r²SCAN gives SrMg2Pd2 (space group No. 129) a mean atomic volume of 22.2 Å³/atom. r²SCAN predicts that ZnSi5P4 (space group No. 87) has a total magnetic moment per atom of 0.00 Bohr magnetons per atom. As measured, ZnSnAs2 (I-42d) has an electronic permittivity of 13 (in the basal plane). r²SCAN gives chalcopyrite zinc tin arsenide a clamped-ion dielectric permittivity ε(∞) of 13.62. r2SCAN with independent particles and r2SCAN's gap, at long wavelengths predicts that CsLu2F7 (space group Cmmm) (gap: own, wavelength: 165, thickness: 500) has a static refractive index in the independent-particle approximation of 1.54 and a long-wavelength birefringence in the independent-particle approximation of 0.006. the Bethe-Salpeter equation (on r2SCAN's bands, from G0W0's gap) predicts that Ba3SrTa2O9 (space group No. 176) (gap: G0W0) has a calculated optical gap (first bright exciton, based on the G₀W₀ band gap) of 5.32 eV. r2SCAN+rVV10 predicts that LaY2IrCl3 (space group No. 11) has a calculated band gap of 0.00 eV. DD-r2SCANH with spin-orbit coupling gives CsBS2 (space group No. 140) a calculated band gap of 6.05 eV. r²SCAN predicts that YTiO3Br (space group No. 12) has a total magnetic moment per atom of 0.00 Bohr magnetons per atom. r²SCAN predicts that Cs2TlI3 (space group P-3m1) has a ρ_calc of 4.41 g/cc and an atomization energy per atom of 2.63 eV per atom. r²SCAN predicts that Li2LaIn (space group No. 225) has an E_form of -0.41 eV per atom. r2SCAN+rVV10, from the optical spectrum predicts that Ba2C6As (space group No. 166) has a free-carrier plasma energy of 3.69 eV. r²SCAN predicts that CaPb3Br8 (space group P-43m) has a clamped-ion dielectric permittivity ε(∞) of 4.65. r²SCAN predicts that BaHoCu2O5 (space group P4/mmm) (remark: 4f moments left out) has a total magnetic moment per atom of 0.00 Bohr magnetons per atom. In the lab, AgNbO3 (Pbcm) shows a band gap of 2.8 eV (polycrystal, UV-vis absorption). HSE06 gives cubic silver niobate a calculated smallest valence-to-conduction band separation at the same k-point of 3.01 eV. r²SCAN gives Hf3Pd4Bi4 (space group No. 38) a ρ_calc of 11.27 g/cc, an E_compound − E_competing phases of -6 meV per atom and an atomization energy per atom of 4.56 eV per atom. r²SCAN predicts that LiCdSb (space group F-43m) has an E_form of -0.40 eV per atom.